{"formula": "Ga7As4Sb3", "sg": "R3m", "case": "at 4 GPa", "xc": "HSE06", "calculated minimum direct energy gap [eV]": 0.423}
{"formula": "tetragonal CoPt4Ni", "sg": "P4/mmm, No. 123", "case": "+1.5% uniaxial strain along [100]", "xc": "MACE-MPA-0 (machine-learned potential)", "remark": "without LO-TO splitting", "highest-frequency Γ mode without LO–TO splitting [1/cm]": 226}
{"formula": "MgScRu", "sg": "P-62m", "xc": "vdW-DF3-opt1", "formation enthalpy [eV/atom]": -0.2}
{"formula": "MoSSe", "sg": "Cm", "xc": "OFR2", "calculated minimum direct energy gap [eV]": 1.526}
{"formula": "trigonal Li2PdCu9", "sg": "P-3m1, No. 164", "xc": "LDA", "near-Fermi-level density of states (DOS, window half-width ≈ 0.4 eV) [states/eV per atom]": 0.311}
{"formula": "monoclinic C2H3AgClN", "sg": "P21/m, No. 11", "xc": "PET-OMAD-S (machine-learned potential)", "remark": "doubtful: it includes the strain energy of another functional's geometry", "formation enthalpy [eV/atom]": 0.0}
{"formula": "cubic perovskite BaZrO3", "case": "-2% uniaxial strain along [001]", "lab value": "unstrained BaZrO3 (cubic perovskite, Pm-3m): smallest direct gap 4.86 eV (UV-visible transmittance)", "xc": "HSE06", "calculated minimum direct energy gap [eV]": 4.844}
{"formula": "Fe3PdB2", "sg": "Fmm2", "xc": "r2SCAN", "net spin moment [μB per atom]": 1.3}
{"formula": "rhombohedral K5AuBi2", "sg": "R-3m, No. 166", "xc": "PBEsol", "formation enthalpy [eV/atom]": -0.4}
{"formula": "orthorhombic AlGa3AsSb3", "sg": "Pmm2, No. 25", "xc": "optB88-vdW", "calculated VBM–CBM gap [eV]": 0.0}
{"formula": "orthorhombic ZrVC", "sg": "Cmmm, No. 65", "xc": "PET-MAD-S 1.6 (machine-learned potential)", "remark": "without LO-TO splitting", "highest-frequency Γ mode without LO–TO splitting [1/cm]": 668}
{"formula": "SeO2", "sg": "Ima2", "xc": "HSE06", "calculated minimum direct energy gap [eV]": 4.373}